When Zr3SiO in Cmcm is calculated with r2SCAN meta-GGA, the lattice constant a is 3.507 Å, the lattice constant b is 11.06 Å and the lattice constant c is 8.507 Å. When Mg5La2Y in C2/m is calculated with DFT (PBEsol), the lattice constant a is 7.279 Å, the lattice constant b is 7.289 Å and the lattice constant c is 8.906 Å. When In substituting for Pb in LaPdPb in P31m (1 in 9) is calculated with r2SCAN meta-GGA, the lattice constant a is 7.833 Å, the lattice constant c is 4.214 Å, the mean distance from the doped site to its 4 nearest neighbours is 2.891 Å and the change in volume per atom is -0.513 %. We ran r2SCAN meta-GGA on the Ge_Pb defect (site 4 of 4) in Pb4SnS3Se2 in Imm2 (1 in 12) (remark: doubtful: the cells may differ in a second way, such as a distortion that only some of them made, so their differences needn't come from the stated change) and found that its lattice constant a is 4.221 Å, its lattice constant b is 6.013 Å, its lattice constant c is 21.45 Å, its mean distance from the doped site to its 6 nearest neighbours is 2.917 Å and its change in volume per atom is -0.658 %. When the Pt_Cu defect in Ti2CuSn in P4/mmm (1 in 8) is calculated with r2SCAN meta-GGA, the lattice constant a is 3.979 Å, the lattice constant c is 4.167 Å, the mean distance from the doped site to its 12 nearest neighbours is 2.871 Å and the change in volume per atom is 0.368 %. We ran r2SCAN meta-GGA on the Ga_Sn defect in SnInO4 in I-4m2 (1 in 5) and found that its lattice constant a is 4.043 Å, its lattice constant c is 10.39 Å, its mean distance from the doped site to its 6 nearest neighbours is 1.976 Å and its change in volume per atom is -1.647 %. We ran r2SCAN meta-GGA on the As_Sb defect (4-fold site) in Sr2Ag4BiSb3 in C222 (1 in 9) and found that its lattice constant a is 6.606 Å, its lattice constant b is 6.628 Å, its lattice constant c is 12.05 Å, its mean distance from the doped site to its 4 nearest neighbours is 2.777 Å and its change in volume per atom is -1.313 %. We ran HSE06 hybrid DFT on the S_Te defect in Al2Se2Te in I41md (1 in 8) and found that its lattice constant a is 7.275 Å, its lattice constant c is 10.89 Å, its mean distance from the doped site to its 2 nearest neighbours is 2.213 Å and its change in volume per atom is -0.678 %. We ran r2SCAN meta-GGA on the Sc_Ta defect in A15 Ta3Au (1 in 24) and found that its lattice constant a is 5.216 Å, its mean distance from the doped site to its 14 nearest neighbours is 3.050 Å and its change in volume per atom is 0.372 %. We ran r2SCAN meta-GGA on Zn7S4Te3 in R3m and found that its lattice constant a is 4.038 Å and its lattice constant c is 69.19 Å. We ran HSE06 hybrid DFT on O substituting for F (5-fold site) in FrRbMnF5 in Pmmm (1 in 20) and found that its lattice constant a is 4.162 Å, its lattice constant b is 6.139 Å, its lattice constant c is 6.738 Å, its mean distance from the doped site to its nearest neighbour is 1.676 Å and its change in volume per atom is -0.074 %. When Pd substituting for Si in α-quartz SiO2 in P3221 (1 in 18) is calculated with r2SCAN meta-GGA, the lattice constant a is 4.973 Å, the lattice constant c is 5.363 Å, the mean distance from the doped site to its 4 nearest neighbours is 1.906 Å and the change in volume per atom is 1.486 %. As measured, MoTe2 (P63/mmc) has a = 3.519, c = 13.964 Å (2H, slightly Te-deficient, MoTe2-x with x 0.01 to 0.1). When 2H-molybdenum ditelluride is calculated with r2SCAN+rVV10, the lattice constant a is 3.542 Å and the lattice constant c is 14.19 Å. We ran DFT (PBEsol) on VRu4Si3 in P4/mmm and found that its lattice constant a is 4.127 Å, its lattice constant c is 5.868 Å, its density is 8.962 g/cm³, its mean distance to the nearest neighbour is 2.522 Å and its mean distance from Ru to its 14 nearest neighbours is 2.700 Å. When Pb substituting for In (site 1 of 2) in CdIn2SnO6 in R3 (1 in 6) is calculated with r2SCAN meta-GGA, the lattice constant a is 5.562 Å, the lattice constant c is 14.66 Å, the mean distance from the doped site to its 6 nearest neighbours is 2.291 Å and the change in volume per atom is 1.979 %. We ran DFT (PBEsol) on Ge substituting for Al (12-fold site) in Mn2CoAl3 in P4/mmm (1 in 12) and found that its lattice constant a is 2.756 Å, its lattice constant c is 9.634 Å, its mean distance from the doped site to its 12 nearest neighbours is 2.622 Å and its change in volume per atom is -0.354 %. When the Ni_Pt defect (next to 1 Mn and 11 Pt) in MnPt8 in I4/mmm (1 in 24) is calculated with r2SCAN meta-GGA, the lattice constant a is 8.311 Å, the lattice constant c is 3.911 Å, the mean distance from the doped site to its 12 nearest neighbours is 2.746 Å and the change in volume per atom is -0.856 %. We ran r2SCAN meta-GGA on the Te_As defect (site 1 of 5) in In7AlAs5Sb3 in Pm (1 in 10) and found that its lattice constant a is 7.677 Å, its lattice constant b is 4.460 Å, its mean distance from the doped site to its 4 nearest neighbours is 2.906 Å and its change in volume per atom is 2.428 %. We ran DFT (PBEsol) on Y4CoAg in C2/c and found that its lattice constant a is 8.397 Å, its lattice constant b is 12.09 Å, its lattice constant c is 6.009 Å, its density is 5.886 g/cm³, its mean distance to the nearest neighbour is 2.797 Å and its β of the conventional cell is 104.9 °. When Sc3Pd2Al2Ga2 in Pm is calculated with r2SCAN meta-GGA (remark: doubtful), the lattice constant a is 6.712 Å. When InAlPAs in Pmm2 is calculated with r2SCAN meta-GGA, the lattice constant a is 4.082 Å, the lattice constant b is 4.096 Å and the lattice constant c is 11.59 Å. We ran r2SCAN meta-GGA on Ta5Ru6Pt in Immm and found that its lattice constant a is 4.285 Å, its lattice constant b is 6.814 Å, its lattice constant c is 12.77 Å, its density is 15.20 g/cm³, its mean distance to the nearest neighbour is 2.659 Å and its shortest distance between two atoms is 2.610 Å. Experiment gives Gd3SbO3 (C2/m) a = 13.272, b = 3.897, c = 11.878 Å (293 K, X-ray diffraction, on the paper's own axes). When Gd3SbO3 in C2/m is calculated with DFT (PBEsol) (remark: not the ground state), the lattice constant a is 13.19 Å, the lattice constant b is 3.865 Å, the lattice constant c is 11.77 Å and the β of the conventional cell is 118.7 °. We ran r2SCAN meta-GGA on the As_Te defect in Cd3ZnSe3Te in R3m (1 in 4) and found that its lattice constant a is 8.598 Å, its lattice constant c is 10.61 Å, its mean distance from the doped site to its 4 nearest neighbours is 2.536 Å and its change in volume per atom is -1.483 %.